With PET-OMat-S (machine-learned potential), we obtain for tetragonal ScPt<sub>6</sub>Cu (P4/mmm) a formation energy of -0.6 eV per atom.

Calculations on tetragonal CaCu<sub>2</sub>Si<sub>2</sub>N (I4/mmm) with PBEsol yield an elastic constant C33 of 284.6 GPa, an elastic constant C44 of 53.97 GPa, a Poisson's ratio (Hill average) of 0.319, a longitudinal speed of sound in a polycrystal of 6.298 km/s, a transverse speed of sound in a polycrystal of 3.250 km/s and an elastic Debye temperature of 444.3 K.

Calculations on monoclinic NiTi (P2<sub>1</sub>/m) (+1% [100] uniaxial strain) with PBEsol yield a volume of 13 Å³ per atom. Measurements on unstrained NiTi (P21/m) find a volume of 13.70 Å³/atom (diffraction).

Calculations on As2Se3 (P-3m1) with r2SCAN+rVV10 yield a volume of 23 Å³ per atom. Measurements on As2Se3 (P21/c) find a volume of 25.93 Å³/atom (diffraction).